Calculated properties

Within DFT-LDA, LiAuS2 [Pnnm] is found to have a hole mass (harmonic mean over directions) of 1.134 m_e, a shear modulus (Hill average) of 14.57 GPa, a Young's modulus (Hill average) of 40.02 GPa, a Poisson's ratio (Hill average) of 0.374 and a longitudinal speed of sound in a polycrystal of 3.417 km/s. Within DFT-LDA, cubic perovskite PbTiO₃ is found to have a hole mass (harmonic mean over directions) of 0.435 m_e. MnSe₂O₆ [P2₁/c, No. 14] (+1.5% [001] uniaxial strain) was studied in GGA-PBEsol, where its hole mass (harmonic mean over directions) equals 3.139 m_e, its largest spin moment on one atom equals 2.674 μB, its energy relative to the unstrained cell equals 0.339 meV/atom and its uniaxial stress, positive in tension equals 0.669 GPa. Within GGA-PBE, quartz (SiO₂) [P3₂21, No. 154] (-1% (0001) biaxial strain) (remark: doubtful: the differences between the cells may be largely numerical noise or rounding) is found to have a hole mass (harmonic mean over directions) of 3.402 m_e. SnPbZrTiO₆ [Imm2, No. 44] (+2.4% (001) biaxial strain, out-of-plane dimension fixed) was studied in GGA-PBEsol, where its hole mass (harmonic mean over directions) equals 0.626 m_e, its energy relative to the unstrained cell equals 13.86 meV/atom and its mean in-plane stress, positive in tension equals 6.907 GPa. ScInGa2O6 [R3] was studied in mBJ (remark: doubtful), where its hole mass (harmonic mean over directions) equals 2.198 m_e. LaInTe₃ [P3m1, No. 156] was studied in LDA+SOC, where its hole mass (harmonic mean over directions) equals 0.456 m_e. Within GGA-PBE, Ta₂NbVO₁₀ [Amm2, No. 38] (remark: doubtful) is found to have a hole mass (harmonic mean over directions) of 2.713 m_e. Within r2SCAN meta-GGA, Zr₃Si₅C₈ [P3m1, No. 156] (+1% [0001] uniaxial strain) is found to have a hole mass (harmonic mean over directions) of 0.388 m_e. ordered PbZr₀.₅Ti₀.₅O₃ [Amm2, No. 38] was studied in RPBE (remark: doubtful), where its hole mass (harmonic mean over directions) equals 0.601 m_e. Within GGA-PBE, PbGeSi₂N₄O₂ [P1, No. 1] is found to have a hole mass (harmonic mean over directions) of 2.251 m_e. Within GGA-PBEsol, LaScAl₂O₆ [R3, No. 146] (remark: doubtful) is found to have a hole mass (harmonic mean over directions) of 1.375 m_e. Within GGA-PBEsol, Na₃PaF₈ [I4/mmm, No. 139] (remark: doubtful) is found to have a hole mass (harmonic mean over directions) of 3.063 m_e. CaHgC₂O₆ [R3̄, No. 148] was studied in GGA-PBEsol, where its hole mass (harmonic mean over directions) equals 1.811 m_e, its shear modulus (Hill average) equals 21.19 GPa, its Young's modulus (Hill average) equals 58.56 GPa, its elastic constant C11 equals 137.7 GPa and its elastic constant C12 equals 91.56 GPa. Within r2SCAN+D4, Th₂CeO₆ [Immm, No. 71] (+1.6% [001] uniaxial strain) (remark: doubtful) is found to have a hole mass (harmonic mean over directions) of 1.301 m_e. Within GFN1-xTB (tight binding), 2H-WS2 [P63/mmc] (-1.5% uniaxial strain along [11-20]) (remark: doubtful: it relaxed to a cell whose proportions differ from the given one's by over 8%) is found to have a hole mass (harmonic mean over directions) of 0.662 m_e, an energy relative to the unstrained cell of 2.468 meV/atom and a uniaxial stress, positive in tension of -3.144 GPa. Experiment gives WS2 (single layer, P63/mmc) a hole mass of 0.4 m_e (monolayer, film, 110 K, ARPES). ZrSi₂O₆ [C222, No. 21] (pressure: 1.5 GPa) was studied in r2SCAN meta-GGA (remark: doubtful), where its hole mass (harmonic mean over directions) equals 1.884 m_e. ScGe₂TaO₆ [Fm3̄m, No. 225] (pressure: 4.5 GPa) was studied in TPSS (remark: doubtful), where its hole mass (harmonic mean over directions) equals 1.548 m_e. SrPbTi₂O₆ [P4/mmm, No. 123] (-1% (001) biaxial strain) was studied in r2SCAN meta-GGA (remark: doubtful), where its hole mass (harmonic mean over directions) equals 1.390 m_e. In₃Al₄P₅As₂ [Cm, No. 8] was studied in GGA-PBE, where its hole mass (harmonic mean over directions) equals 0.389 m_e. Within SCAN, zinc-blende GaP is found to have a hole mass (harmonic mean over directions) of 0.217 m_e. Measurements on GaP (F-43m) find a hole mass of 0.6 m_e (weighted average). Within GGA-PBE, InS [Pnnm, No. 58] is found to have a hole mass (harmonic mean over directions) of 0.672 m_e. ordered Mg₀.₅Zn₀.₅Sc₂O₄ [F4̄3m, No. 216] (-1.2% [001] uniaxial strain) was studied in GLLB-SC, where its hole mass (harmonic mean over directions) equals 1.279 m_e. ordered Ge₀.₅Si₀.₅O₂ [Cmmm, No. 65] (-1% (001) biaxial strain) was studied in mBJ, where its hole mass (harmonic mean over directions) equals 1.429 m_e. YScAlN₃ [Imm2, No. 44] (+2.4% [001] uniaxial strain) was studied in DFT-LDA (remark: doubtful: the gap is so narrow that the bands may be inverted), where its hole mass (harmonic mean over directions) equals 0.394 m_e. Within GGA-PBE, MgCdZn2O4 [P3m1] (+2.25% biaxial strain in the (0001) plane, other dimensions held) (remark: doubtful: the gap is so narrow that the bands may be inverted) is found to have a hole mass (harmonic mean over directions) of 0.464 m_e. Within optB88-vdW, AlB₇As₈ [Pmm2, No. 25] is found to have a hole mass (harmonic mean over directions) of 0.417 m_e. Within GGA-PBE, ordered Cd₀.₂₅Zn₀.₇₅O [Amm2, No. 38] (+1% (001) biaxial strain, out-of-plane dimension fixed) (remark: doubtful: the gap is so narrow that the bands may be inverted) is found to have a hole mass (harmonic mean over directions) of 0.168 m_e. MnZnO₃ [R32, No. 155] (-3% (0001) biaxial strain) was studied in GGA-PBEsol (remark: doubtful), where its hole mass (harmonic mean over directions) equals 3.179 m_e and its energy relative to the unstrained cell equals 19.30 meV/atom. Within GGA-PBE, HfGeSiO₆ [P2, No. 3] (remark: doubtful) is found to have a hole mass (harmonic mean over directions) of 2.641 m_e. Within PBEsol+D3, MgSnO₂ [P4mm, No. 99] (pressure: 6 GPa) is found to have a hole mass (harmonic mean over directions) of 0.467 m_e. TaNbO₅ [P2₁/m, No. 11] was studied in GGA-PBEsol, where its hole mass (harmonic mean over directions) equals 2.315 m_e.